LuCsI₂Cl₂ (space group C2/c, monoclinic) / r2SCAN+rVV10 / density 4.25 g cm⁻³ / cohesive energy (E_coh) 3.89 eV atom⁻¹
MgY₂N (space group P6₃/mmc, hexagonal) / r²SCAN / E_f -0.92 eV atom⁻¹
VO2(B) (space group C2/m) / GGA-PBE / E_f -2.37 eV atom⁻¹; vs lab value: V2O4 (alpha, P21/c): formation enthalpy -1427.2 kJ/mol (298 K)
Cu₃AcTe₃ (space group R-3, rhombohedral) / r²SCAN / calculated E_g^dir 1.40 eV
Fe2BeGa (space group I4/mmm) / r²SCAN / total magnetic moment per atom 0.00 Bohr magnetons per atom
Cs₂CeCl₆ (cesium hexachlorocerate(IV)) (space group P-3m1, trigonal) / r2SCAN+rVV10 / cell volume per atom 31.7 A^3/atom; vs lab value: volume 32.48 Å³/atom (diffraction)
K₂SiP₂ (space group Ibam, orthorhombic) / GGA-PBE / density 2.01 g cm⁻³ / cohesive energy (E_coh) 3.16 eV atom⁻¹
CrBaCl₄ (space group I4/mcm, tetragonal) / r2SCAN+U+rVV10 / E_f -2.11 eV atom⁻¹